Computed values

TaTiN2 (space group Imm2), cell parameters taken from TaVN2 by PW91 => electronic density of states near the Fermi level (within about 0.2 eV) 0.631 states/eV per atom, mean Fermi speed 2.669 10⁵ m/s
cinnabar-type HgO by PBE+D3(BJ) => relative total energy (Pnma phase taken as zero) 1.72 meV atom⁻¹
cubic double perovskite Sr2NiWO6 by GGA-PBEsol => enthalpy of formation -2.40 eV per atom
Ge3Sc2Se3Te3 (space group C2/m) by optB88-vdW (remark: doubtful: it includes the strain energy of another functional's geometry) => enthalpy of formation -0.71 eV per atom
PtNiSi (space group P6_3/mmc), at a pressure of 7.5 GPa by GGA-PBEsol => volumetric strain -2.862 %
wurtzite GaP by r²SCAN => Hill shear modulus 55.30 GPa, VRH-averaged elastic modulus E 137.8 GPa, elastic tensor component C11 171.0 GPa, elastic tensor component C12 57.95 GPa, elastic tensor component C13 38.93 GPa; vs expt.: GaP (F-43m): shear modulus 56.5 GPa, Young's modulus 140 GPa
Ba2ZrTiO6 (space group P4/mmm), +2% biaxial strain in the (001) plane by GGA-PBE => computed energy band gap 2.07 eV; vs expt.: unstrained Ba2ZrTiO6 (alloy, Pm-3m): band gap 3.3 eV (diffuse reflectance)
PtSSe, sheet, -1.5% biaxial strain in its plane by GGA-PBEsol => E_vac − E_VBM 5.86 eV